First-principles data

triclinic Cd3Br4Cl2 [P-1, triclinic], sheet, 2 layers by DFT (LDA) => EA 4.45 eV
orthorhombic SiO2 [Pna21, orthorhombic], (100) surface plane, 10.2 Å film by DFT (PBE) => EA 4.50 eV [experimental value: SiO2 (phase not stated): electron affinity = 0.9 eV]
wurtzite GaN [P63mc], (10-10) surface, 5.6 Å film by DFT (PBE) => EA 3.91 eV [experimental value: electron affinity = 4.06 eV ((10-10) face, scanning tunnelling spectroscopy in vacuum)]
diamond cubic Si [Fd-3m, cubic], (111) surface plane, 6.3 Å film, hydrogen-capped by HSEsol => EA 3.30 eV
Li2NbBiO6 [R-3], (11-20) surface, 5.2 Å film by DFT (LDA) => EA 5.88 eV
SnPbSTe [R3m], (11-20) surface, 8.8 Å film by HSEsol => EA 3.57 eV
rock-salt BaTe [Fm-3m, cubic], (110) surface plane, 17.5 Å film by HSE06@PBE => EA 2.40 eV [experimental value: BaTe (cubic, Fm-3m): electron affinity = 1.43 eV (298 K)]
monoclinic HfO2, (001) surface plane, 7.9 Å film by DFT (PBE) => EA 2.80 eV [experimental value: HfO2 (phase not stated): electron affinity = 2.5 eV]
orthorhombic SnSe [Pnma, orthorhombic], sheet, 3 layers by rev-vdW-DF2 => EA 3.80 eV [experimental value: SnSe (orthorhombic (GeS-type, Pnma)): electron affinity = 4.03 eV ((100) face, photoemission plus optical absorption)]
tetragonal Li2PdH4 [I4/mmm, tetragonal], (101) surface plane, 3.7 Å film by SCAN => EA 2.98 eV
rhombohedral AlBNAs [R3m, rhombohedral], (11-20) surface plane, 8.1 Å film by DFT (LDA) => EA 4.38 eV
GaAlAs2 [Cm], (010) surface, 4.0 Å film by HSE06@PBE => EA 3.44 eV
β-MgCl2 [P-3m1, trigonal], sheet, 4 layers by HSE06@PBE => EA 1.98 eV
GaBSb2 [R3m], (11-20) surface, 8.0 Å film by DFT (PBEsol) => EA 4.40 eV
orthorhombic GeSiO4 [Cmmm, orthorhombic], (010) surface plane, 12.3 Å film by MS2 => EA 5.19 eV
trigonal In3AsSb2 [P3m1, trigonal], (11-20) surface plane, 9.0 Å film by DFT (PBE) => EA 3.68 eV
trigonal In2GaP2As [P3m1, trigonal], (11-20) surface plane, 8.2 Å film by HSE03 => EA 3.77 eV
GaSe [P-6m2], sheet, 2 layers by PBE+D3(BJ) => EA 3.96 eV [experimental value: GaSe (phase not stated): electron affinity = 3.35 eV]
Ta2MoO8, sheet by r²SCAN+D3(BJ) (remark: doubtful) => EA 6.98 eV
monoclinic TaReS4 [Pm, monoclinic], sheet, 3 layers by optB86b-vdW (remark: doubtful) => EA 4.70 eV
monoclinic Mo2S3Se [Cm, monoclinic], sheet, 1 layer by r²SCAN+rVV10 (remark: doubtful) => EA 4.34 eV
monoclinic TaNbAsP [Pc, monoclinic], (010) surface plane, 14.3 Å film by RPBE => EA 3.99 eV
Al2SeS, sheet by DFT (r2SCAN) => EA 3.91 eV
monoclinic Ga2O3, (100) surface plane, 12.1 Å film by PBE0@PBE => EA 4.37 eV [experimental value: electron affinity = 4 eV (single crystal, (100) face, photoemission spectroscopy)]